Formula & Space group & System & Method & Result & experiment \\
\hline
Al$_2$Ir$_3$Ta & P4/mmm & nickel-for-aluminum substitution, substituted fraction x = 1/8 & MACE-MPA-0 (machine-learned potential) & substitution energy E$_{sub}$ 2.3 eV & - \\
Cu$_6$Pt & R$\bar{3}$m & neutral copper vacancy (site 1 of 3), cell size N$_{atoms}$ = 28 & SG4 & density of states within about 0.4 eV of the Fermi energy 0.328 states/eV per atom & - \\
GaZnAg$_2$Sc$_4$ & R$\bar{3}$m & (11$\bar{2}$0) face, film 11.8 angstroms in thickness & SOGGA & density of states within about 0.2 eV of the Fermi energy 1.000 states/eV per atom & - \\
anosovite-type tantalum(V) nitride & - & - & r²SCAN & atomic volume 13 Å^3/atom & volume = 12.73 Å³/atom (diffraction) \\